Relaxed structures from a DFT study of interstitial Ag in MgF2 (P42/mnm)

They can include metastable forms and reference structures, such as a clean host or a free molecule. Learned potentials proposed many of the starting structures, and made any amorphous part.

A periodic cell (AgF52Mg26, charge +2, net moment 1 μB), relaxed in DD-RSH-CAM with forces of up to 0.15 eV/Å left:
79
Lattice="9.2388 0 -3.0447 0 4.6194 -9.1341 4.6194 9.2388 0" pbc="T T T"
Mg 6.894 7.111 -10.705
F 10.1 8.448 -10.685
Mg 11.511 11.398 -10.727
F 8.253 10.141 -10.641
F 10.329 13.061 -10.6
F 8.095 5.38 -10.454
Mg 6.71 4.575 -9.137
Mg 9.459 4.606 -9.136
Ag 3.76 5.185 -9.136
F 1.377 6.03 -9.096
F 5.896 6.245 -9.139
F 10.527 6.163 -9.103
F 3.263 7.619 -9.147
F 7.816 7.855 -9.138
Mg 4.593 9.257 -9.145
Mg 9.198 9.286 -9.125
F 5.954 10.66 -9.131
F 10.61 10.679 -9.132
F 7.724 12.431 -9.136
F 12.501 12.355 -9.145
F 8.076 5.382 -7.831
F 5.712 3.826 -7.668
F 0.921 3.77 -7.644
Mg 11.545 6.974 -7.586
Mg 6.908 7.105 -7.559
F 5.502 8.405 -7.605
F 10.139 8.399 -7.619
F 3.631 10.049 -7.635
F 8.282 10.127 -7.611
F 12.91 10.088 -7.595
Mg 6.895 11.504 -7.608
Mg 2.183 7.095 -7.519
Mg 11.531 11.402 -7.544
F 3.529 5.581 -7.22
F 3.233 3.186 -6.111
F 7.824 3.172 -6.1
Mg 9.17 4.618 -6.094
F 6.009 6.075 -6.125
F 10.537 6.06 -6.136
F 7.861 7.825 -6.076
F 3.166 7.902 -6.06
Mg 4.601 9.249 -6.065
Mg 9.225 9.245 -6.096
F 5.954 10.698 -6.092
F 10.591 10.665 -6.051
Mg 4.666 4.598 -6.012
Mg 2.32 2.291 -4.582
Mg 6.912 2.307 -4.55
F 10.079 3.794 -4.551
F 3.681 5.536 -4.551
F 8.243 5.514 -4.613
Mg 11.503 6.913 -4.601
Mg 6.897 6.95 -4.554
F 5.532 8.364 -4.567
F 10.17 8.352 -4.596
F 8.316 10.119 -4.599
F 5.532 3.73 -4.523
F 0.907 3.767 -4.547
F 12.917 10.124 -4.535
F 1.275 1.486 -3.093
F 7.854 3.214 -3.053
F 3.148 3.264 -3.075
Mg 9.136 4.702 -3.064
F 5.961 6.058 -3.051
F 10.541 6.065 -3.083
Mg 9.281 9.2 -3.116
Mg 13.792 9.182 -3.068
F 6.021 1.438 -3.002
Mg 4.55 4.662 -3.045
F 3.214 7.81 -3.022
F 7.881 7.777 -3.032
F 12.443 7.765 -3.034
Mg 4.603 9.228 -3.039
F 3.526 0.946 -1.916
Mg 2.139 2.423 -1.636
F 5.485 3.789 -1.537
F 3.609 5.473 -1.494
Mg 6.862 6.911 -1.542
F 5.528 8.374 -1.523

A periodic cell (AgF52Mg26, charge +1), relaxed in DD-RSH-CAM with forces of up to 0.10 eV/Å left:
79
Lattice="9.2388 0 -3.0447 0 4.6194 -9.1341 4.6194 9.2388 0" pbc="T T T"
Mg 6.89 7.126 -10.696
F 10.114 8.428 -10.666
F 8.236 10.049 -10.709
Mg 11.515 11.415 -10.733
F 10.358 13.049 -10.634
F 8.116 5.381 -10.47
Mg 9.448 4.628 -9.157
F 3.155 7.823 -9.153
Mg 6.644 4.588 -9.128
Ag 3.716 4.836 -9.133
F 1.344 6.055 -9.093
F 10.535 6.165 -9.105
F 5.981 6.297 -9.14
F 7.839 7.88 -9.136
Mg 4.519 9.227 -9.15
Mg 9.194 9.298 -9.126
F 5.852 10.6 -9.13
F 10.605 10.689 -9.127
F 7.799 11.999 -9.135
F 12.472 12.383 -9.143
F 8.09 5.387 -7.823
F 0.929 3.748 -7.653
F 5.74 3.806 -7.627
Mg 11.539 6.992 -7.6
Mg 2.248 7.079 -7.554
Mg 6.902 7.117 -7.567
F 5.485 8.409 -7.586
F 10.137 8.398 -7.604
F 8.254 10.042 -7.552
F 3.642 10.093 -7.602
F 12.93 10.117 -7.579
Mg 6.861 11.418 -7.603
Mg 11.534 11.41 -7.537
F 3.601 5.775 -7.186
F 3.201 3.208 -6.142
F 7.833 3.174 -6.091
Mg 9.182 4.618 -6.102
Mg 4.625 4.664 -6.052
F 6.047 6.076 -6.107
F 10.536 6.077 -6.137
F 7.869 7.811 -6.062
Mg 4.588 9.249 -6.054
Mg 9.232 9.226 -6.072
F 5.944 10.683 -6.061
F 3.124 7.977 -6.029
F 10.604 10.647 -6.05
Mg 2.317 2.314 -4.576
Mg 6.908 2.316 -4.557
F 5.505 3.739 -4.562
F 0.885 3.768 -4.571
F 10.088 3.77 -4.581
F 8.274 5.513 -4.601
Mg 11.502 6.935 -4.598
F 5.531 8.358 -4.557
F 10.147 8.357 -4.551
F 8.311 10.141 -4.614
F 3.678 5.575 -4.546
Mg 6.918 6.948 -4.546
F 12.926 10.122 -4.544
F 1.292 1.489 -3.086
F 7.856 3.201 -3.068
F 3.105 3.34 -3.115
Mg 9.185 4.647 -3.075
Mg 4.538 4.665 -3.067
F 5.96 6.042 -3.076
F 10.568 6.044 -3.085
Mg 13.815 9.205 -3.067
Mg 9.241 9.267 -3.074
F 6.048 1.447 -3.02
F 3.202 7.842 -3.021
F 7.855 7.799 -2.999
F 12.455 7.779 -3.045
Mg 4.627 9.237 -3.027
F 3.602 1.147 -1.953
Mg 2.214 2.413 -1.6
F 5.467 3.795 -1.56
F 3.612 5.514 -1.532
Mg 6.839 6.819 -1.536
F 5.549 8.352 -1.505

A periodic cell (AgF52Mg26, net moment 1 μB), relaxed in DD-RSH-CAM:
79
Lattice="9.2388 0 -3.0447 0 4.6194 -9.1341 4.6194 9.2388 0" pbc="T T T"
F 8.309 5.505 -10.665
Mg 6.954 6.969 -10.675
F 8.29 10.028 -10.732
Mg 11.572 11.519 -10.659
F 10.246 12.981 -10.744
F 10.166 8.406 -10.632
F 8.177 12.104 -9.313
Mg 4.857 4.58 -9.204
F 6.112 6.029 -9.16
Mg 9.185 4.604 -9.114
F 10.627 6.071 -9.131
F 7.839 7.845 -9.135
F 3.195 7.871 -9.142
Mg 4.626 9.236 -9.141
Mg 9.219 9.269 -9.141
F 6.049 10.607 -9.14
F 10.642 10.642 -9.133
F 12.34 12.485 -9.088
Ag 2.332 4.618 -8.41
F 5.539 3.746 -7.588
F 8.332 5.537 -7.614
Mg 6.935 6.943 -7.596
Mg 11.535 6.936 -7.595
F 10.141 8.343 -7.611
F 5.534 8.354 -7.602
F 3.725 10.121 -7.601
F 8.316 10.065 -7.577
F 12.964 10.16 -7.604
Mg 11.534 11.532 -7.597
Mg 2.345 7.131 -7.543
Mg 6.905 11.357 -7.548
F 4.014 5.876 -7.421
F 5.213 12.641 -7.448
F 3.228 3.174 -6.072
F 7.816 3.225 -6.09
Mg 9.217 4.641 -6.104
Mg 4.664 4.659 -6.058
F 10.625 6.041 -6.106
F 7.844 7.841 -6.078
Mg 4.628 9.235 -6.059
Mg 9.253 9.217 -6.08
F 10.617 10.656 -6.099
F 6.126 6.007 -6.04
F 3.18 7.933 -6.008
F 6.061 10.557 -6.014
Mg 6.903 2.325 -4.588
F 0.887 3.713 -4.566
F 5.521 3.726 -4.553
F 10.178 3.807 -4.643
F 3.715 5.534 -4.554
F 8.349 5.533 -4.562
Mg 6.957 6.936 -4.557
Mg 11.521 6.896 -4.582
F 5.52 8.316 -4.558
F 10.141 8.324 -4.575
F 8.353 10.144 -4.563
F 12.853 10.107 -4.649
Mg 2.316 2.314 -4.549
F 6.045 1.414 -3.057
F 3.221 3.225 -3.054
F 7.844 3.193 -3.083
Mg 9.257 4.587 -3.079
F 6.026 6.02 -3.058
F 12.397 7.808 -3.087
Mg 4.617 9.226 -3.062
Mg 9.25 9.246 -3.067
Mg 13.646 9.259 -3.118
F 1.413 1.406 -3.045
Mg 4.618 4.63 -3.044
F 10.653 5.999 -3.042
F 3.203 7.82 -3.043
F 7.843 7.832 -3.046
Mg 2.296 2.364 -1.553
Mg 6.957 6.866 -1.555
F 3.785 0.933 -1.54
F 5.527 3.722 -1.526
F 3.715 5.515 -1.523
F 5.476 8.309 -1.538
F 1.088 1.721 -0.172

A periodic cell (AgF52Mg26, charge -1), relaxed in HSE06 with forces of up to 0.13 eV/Å left:
79
Lattice="9.2388 0 -3.0447 0 4.6194 -9.1341 4.6194 9.2388 0" pbc="T T T"
F 10.165 8.255 -10.67
F 8.331 10.072 -10.68
F 8.328 5.456 -10.631
Mg 6.954 6.863 -10.63
Mg 11.571 11.43 -10.644
F 10.164 12.847 -10.604
Mg 9.267 4.486 -9.168
F 1.346 6.05 -9.154
F 7.856 7.763 -9.17
F 5.937 10.602 -9.247
F 7.8 12.433 -9.197
Mg 4.62 4.537 -9.123
F 10.664 5.943 -9.091
F 5.997 5.962 -9.113
F 3.281 7.684 -9.133
Mg 4.598 9.146 -9.127
Mg 9.262 9.16 -9.135
F 10.613 10.608 -9.134
F 12.376 12.436 -9.129
F 8.218 10.256 -7.861
F 10.412 8.323 -7.842
F 1.099 3.98 -7.716
F 8.294 5.329 -7.656
F 3.483 9.847 -7.679
Mg 6.735 11.584 -7.744
F 5.501 3.618 -7.595
F 3.667 5.379 -7.593
Mg 2.324 6.86 -7.587
Mg 6.922 6.854 -7.614
F 5.597 8.333 -7.642
F 12.979 10.094 -7.606
Mg 11.547 11.464 -7.624
F 5.237 11.138 -6.659
F 3.268 2.921 -6.089
F 7.829 3.096 -6.075
Mg 4.613 4.518 -6.087
Mg 9.216 4.509 -6.081
F 5.973 5.921 -6.108
F 10.712 5.886 -6.087
Ag 8.9 7.57 -6.084
F 3.375 7.695 -6.139
Mg 4.763 9.288 -6.106
F 10.525 10.659 -6.106
Mg 8.664 10.057 -6.028
F 6.754 9.909 -5.539
F 0.914 3.618 -4.555
F 10.15 3.639 -4.562
F 3.706 5.384 -4.577
Mg 2.423 6.882 -4.603
Mg 6.885 6.862 -4.57
F 12.903 10.055 -4.593
Mg 6.9 2.206 -4.538
F 5.517 3.619 -4.548
F 8.256 5.33 -4.526
Mg 11.628 6.847 -4.516
F 5.391 8.126 -4.502
Mg 2.258 2.248 -4.424
F 10.419 8.309 -4.317
F 8.602 10.473 -4.174
F 10.622 5.951 -3.06
Mg 13.839 9.243 -3.069
F 1.364 1.331 -2.956
F 6.137 1.298 -2.951
F 7.856 3.123 -3.04
F 3.127 3.26 -2.966
Mg 4.622 4.537 -3.025
Mg 9.249 4.525 -3.034
F 6.013 5.929 -3.04
F 3.244 7.722 -3.012
F 12.603 7.69 -2.955
F 7.828 7.8 -3.023
Mg 4.601 9.145 -3.046
Mg 9.319 9.138 -2.986
Mg 6.933 6.864 -1.556
F 3.73 0.838 -1.488
Mg 2.327 2.239 -1.484
F 5.528 3.619 -1.525
F 3.718 5.432 -1.513
F 5.522 8.284 -1.523

A periodic cell (AgF52Mg26, net moment 1 μB), relaxed in HSE06:
79
Lattice="9.2388 0 -3.0447 0 4.6194 -9.1341 4.6194 9.2388 0" pbc="T T T"
Mg 9.241 4.622 -12.172
F 8.334 5.537 -10.658
Mg 6.926 6.934 -10.662
F 10.156 8.328 -10.653
F 8.314 10.151 -10.662
Mg 11.556 11.544 -10.687
F 10.161 12.957 -10.666
Mg 9.23 4.59 -9.162
F 5.922 6.048 -9.202
F 3.217 7.834 -9.151
Mg 9.255 9.281 -9.153
F 10.583 10.742 -9.197
F 12.518 12.369 -9.194
Mg 4.603 4.586 -9.148
F 1.415 5.995 -9.122
F 10.68 6.011 -9.127
F 7.811 7.851 -9.132
Mg 4.62 9.244 -9.134
F 6.041 10.634 -9.108
F 7.832 12.448 -9.137
F 8.001 5.214 -7.758
F 10.506 8.647 -7.772
Mg 6.749 6.896 -7.665
Mg 11.553 11.548 -7.651
F 0.924 3.713 -7.622
F 5.543 3.714 -7.629
F 3.728 5.507 -7.616
Mg 2.323 6.92 -7.629
F 5.488 8.342 -7.641
F 3.706 10.138 -7.616
F 8.355 10.185 -7.621
F 12.948 10.16 -7.615
Mg 6.928 11.558 -7.608
Ag 9.242 6.942 -6.826
F 3.324 7.809 -6.177
F 7.855 3.14 -6.071
F 3.232 3.212 -6.083
Mg 4.652 4.584 -6.094
F 6.012 6.027 -6.076
Mg 4.654 9.264 -6.083
F 6.036 10.658 -6.076
F 10.62 10.719 -6.075
Mg 9.269 4.434 -6.034
F 10.96 5.676 -5.953
Mg 9.194 9.443 -6.021
F 7.497 8.201 -5.923
Mg 2.307 2.342 -4.552
F 0.887 3.691 -4.585
F 3.794 5.53 -4.592
F 8.309 5.488 -4.561
Mg 2.519 6.976 -4.624
F 10.161 8.372 -4.556
F 8.319 0.911 -4.542
Mg 6.924 2.311 -4.536
F 10.102 3.603 -4.488
F 5.54 3.709 -4.543
Mg 6.877 6.946 -4.535
Mg 11.584 6.917 -4.549
F 5.41 8.288 -4.502
F 8.365 10.258 -4.473
F 10.636 6.017 -3.06
F 1.382 1.423 -3.046
F 6.025 1.395 -3.028
F 3.198 3.24 -3.017
F 7.835 3.224 -3.026
Mg 4.612 4.621 -3.026
Mg 9.234 4.621 -3.024
F 6.025 6.008 -3.025
F 3.218 7.839 -3.009
F 7.836 7.835 -3.033
F 12.465 7.848 -3.046
Mg 9.243 9.233 -3.021
Mg 4.594 9.268 -3.021
F 3.682 0.872 -1.523
Mg 2.323 2.28 -1.51
F 5.532 3.71 -1.526
F 3.81 5.585 -1.479
Mg 6.912 6.93 -1.512
F 5.526 8.342 -1.514

A periodic cell (AgF52Mg26, charge -1), relaxed in DD-RSH-CAM:
79
Lattice="9.2388 0 -3.0447 0 4.6194 -9.1341 4.6194 9.2388 0" pbc="T T T"
F 10.151 8.254 -10.681
F 8.34 10.069 -10.685
F 8.33 5.451 -10.635
Mg 6.953 6.86 -10.636
Mg 11.568 11.426 -10.646
F 10.159 12.854 -10.589
F 5.949 10.605 -9.259
Mg 9.267 4.48 -9.167
F 7.84 7.76 -9.182
F 7.786 12.433 -9.204
Mg 4.616 4.537 -9.12
F 1.363 6.038 -9.146
F 6.011 5.959 -9.115
F 3.261 7.692 -9.128
Mg 4.594 9.147 -9.127
Mg 9.257 9.16 -9.144
F 10.624 10.604 -9.132
F 12.39 12.405 -9.128
F 10.391 8.271 -7.894
F 8.22 10.268 -7.854
Mg 6.73 11.593 -7.763
F 1.061 3.962 -7.727
F 8.321 5.321 -7.653
F 3.501 9.861 -7.686
F 5.5 3.633 -7.599
F 3.684 5.378 -7.592
Mg 2.322 6.861 -7.582
Mg 6.916 6.859 -7.626
F 5.573 8.333 -7.646
F 12.984 10.095 -7.601
Mg 11.54 11.467 -7.623
F 5.26 11.115 -6.708
F 3.27 2.915 -6.08
F 7.819 3.089 -6.077
Mg 4.63 4.53 -6.088
Mg 9.219 4.494 -6.082
F 1.45 5.917 -6.06
F 5.98 5.924 -6.106
F 10.699 5.904 -6.086
Ag 8.927 7.595 -6.083
F 3.358 7.68 -6.14
Mg 4.774 9.314 -6.114
F 10.497 10.694 -6.103
Mg 8.619 10.114 -6.02
F 6.741 9.959 -5.504
F 10.145 3.634 -4.563
F 3.724 5.385 -4.574
Mg 2.424 6.871 -4.617
Mg 6.88 6.87 -4.563
F 12.905 10.058 -4.594
Mg 6.896 2.215 -4.54
F 0.916 3.605 -4.549
F 5.51 3.629 -4.544
F 8.285 5.331 -4.533
Mg 11.634 6.84 -4.51
F 5.398 8.152 -4.501
Mg 2.273 2.251 -4.393
F 10.404 8.259 -4.267
F 8.601 10.445 -4.168
F 10.647 5.93 -3.054
Mg 13.834 9.242 -3.071
F 6.135 1.314 -2.959
F 7.845 3.122 -3.045
Mg 4.628 4.54 -3.021
Mg 9.248 4.524 -3.041
F 6.018 5.937 -3.044
F 3.229 7.722 -3.019
F 12.587 7.692 -2.958
F 7.821 7.788 -3.009
Mg 4.601 9.146 -3.046
Mg 9.326 9.136 -2.972
F 1.375 1.341 -2.935
F 3.142 3.245 -2.947
Mg 6.932 6.863 -1.56
F 3.742 0.835 -1.479
Mg 2.328 2.236 -1.469
F 5.521 3.627 -1.524
F 3.729 5.431 -1.517
F 5.503 8.286 -1.526

A periodic cell (AgF52Mg26, atomic moments summing to 0.6 μB), relaxed in r2SCAN:
79
Lattice="9.2388 0 -3.0447 0 4.6194 -9.1341 4.6194 9.2388 0" pbc="T T T"
Mg 6.909 6.952 -10.66
F 8.311 10.077 -10.689
F 10.171 12.965 -10.662
F 8.236 5.499 -10.577
F 10.206 8.437 -10.582
Mg 11.524 11.508 -10.636
Ag 2.323 4.62 -9.854
Mg 4.824 4.588 -9.064
Mg 9.23 4.611 -9.122
F 6.075 6.043 -9.094
F 10.636 6.009 -9.141
F 3.198 7.874 -9.118
F 7.843 7.856 -9.143
Mg 4.619 9.242 -9.126
Mg 9.216 9.275 -9.102
F 6.039 10.61 -9.116
F 10.628 10.655 -9.093
F 12.448 12.448 -9.128
F 1.05 6.357 -8.993
F 8.2 12.111 -8.983
F 8.341 5.548 -7.61
F 3.751 5.556 -7.604
Mg 11.525 6.926 -7.627
Mg 2.294 6.977 -7.585
Mg 6.962 6.966 -7.598
F 5.534 8.335 -7.611
F 10.134 8.318 -7.621
F 3.71 10.142 -7.603
F 12.96 10.146 -7.622
Mg 6.943 11.507 -7.585
Mg 11.58 11.534 -7.594
F 5.489 12.926 -7.612
F 5.635 3.746 -7.518
F 8.273 10.045 -7.533
F 3.216 3.233 -6.093
F 7.87 3.211 -6.082
Mg 4.623 4.639 -6.069
Mg 9.224 4.646 -6.099
F 6.033 6.034 -6.09
F 10.631 6.022 -6.1
F 3.228 7.841 -6.077
F 7.866 7.825 -6.067
F 12.357 7.876 -6.133
Mg 4.625 9.228 -6.09
Mg 9.268 9.219 -6.072
F 6.007 10.634 -6.079
F 10.655 10.632 -6.091
Mg 2.304 2.307 -4.584
Mg 6.949 2.328 -4.583
F 0.896 3.708 -4.572
F 5.521 3.693 -4.571
F 10.169 3.786 -4.604
F 8.34 5.531 -4.561
F 3.72 5.561 -4.571
Mg 6.946 6.927 -4.577
Mg 11.546 6.92 -4.578
F 5.537 8.322 -4.57
F 10.146 8.311 -4.563
F 12.941 10.132 -4.603
F 8.338 10.154 -4.566
F 6.131 1.359 -3.098
F 3.177 3.319 -3.13
Mg 4.618 4.627 -3.065
F 6.053 5.94 -3.117
Mg 4.588 9.21 -3.071
Mg 9.286 9.258 -3.061
Mg 9.038 0.032 -2.993
F 1.396 1.418 -3.045
F 7.852 3.219 -3.045
Mg 9.268 4.587 -3.04
F 10.627 6.013 -3.047
F 7.852 7.82 -3.041
F 12.383 7.826 -3.015
F 4.031 1.274 -1.68
F 5.211 7.992 -1.651
Mg 2.345 2.487 -1.581
Mg 6.902 6.756 -1.574
F 5.525 3.734 -1.53
F 3.704 5.519 -1.529

A periodic cell (AgF52Mg26, atomic moments summing to 0.6 μB), relaxed in r2SCAN with forces of up to 0.11 eV/Å left:
79
Lattice="9.2388 0 -3.0447 0 4.6194 -9.1341 4.6194 9.2388 0" pbc="T T T"
F 8.33 5.532 -10.657
Mg 6.928 6.935 -10.662
F 10.156 8.325 -10.655
F 8.317 10.151 -10.663
Mg 11.556 11.544 -10.686
F 10.165 12.959 -10.666
Mg 9.228 4.585 -9.16
F 5.927 6.049 -9.202
Mg 9.258 9.28 -9.156
F 10.586 10.739 -9.195
F 12.516 12.366 -9.191
Mg 0.003 4.621 -9.129
Mg 4.607 4.591 -9.147
F 1.413 5.995 -9.121
F 10.671 6.009 -9.127
F 3.216 7.837 -9.148
F 7.816 7.851 -9.133
Mg 4.621 9.242 -9.133
F 6.042 10.627 -9.114
F 7.84 12.447 -9.138
F 7.998 5.213 -7.752
F 10.508 8.649 -7.77
Mg 6.755 6.899 -7.662
F 0.924 3.71 -7.619
F 5.54 3.715 -7.628
F 3.725 5.509 -7.615
Mg 2.322 6.921 -7.627
F 5.481 8.335 -7.643
F 3.706 10.139 -7.616
F 8.352 10.179 -7.628
F 12.947 10.16 -7.617
Mg 11.552 11.549 -7.647
Mg 6.928 11.554 -7.612
Ag 9.242 6.944 -6.82
F 3.32 7.807 -6.174
F 7.847 3.146 -6.067
F 3.23 3.215 -6.087
Mg 4.65 4.587 -6.094
F 6.008 6.028 -6.075
Mg 4.651 9.258 -6.083
F 6.033 10.653 -6.08
F 10.622 10.718 -6.072
Mg 9.265 4.438 -6.034
F 10.962 5.671 -5.953
Mg 9.197 9.438 -6.024
F 7.494 8.203 -5.929
Mg 2.306 2.34 -4.554
F 0.887 3.689 -4.583
F 3.792 5.533 -4.592
F 8.304 5.491 -4.559
Mg 2.51 6.972 -4.623
F 10.167 8.374 -4.555
F 8.322 0.913 -4.543
Mg 6.925 2.312 -4.535
F 10.102 3.604 -4.488
F 5.541 3.711 -4.545
Mg 6.876 6.946 -4.536
Mg 11.587 6.919 -4.548
F 5.412 8.286 -4.501
F 8.361 10.254 -4.474
F 10.634 6.019 -3.06
F 1.385 1.42 -3.045
F 6.025 1.398 -3.027
F 3.196 3.241 -3.016
F 7.835 3.224 -3.028
Mg 4.611 4.622 -3.025
Mg 9.235 4.619 -3.025
F 6.024 6.007 -3.026
F 3.224 7.837 -3.011
F 7.842 7.837 -3.037
F 12.466 7.85 -3.043
Mg 9.245 9.237 -3.021
Mg 4.594 9.269 -3.023
F 3.688 0.882 -1.523
Mg 2.321 2.283 -1.508
F 5.536 3.713 -1.525
F 3.807 5.585 -1.474
Mg 6.916 6.93 -1.514
F 5.532 8.345 -1.518
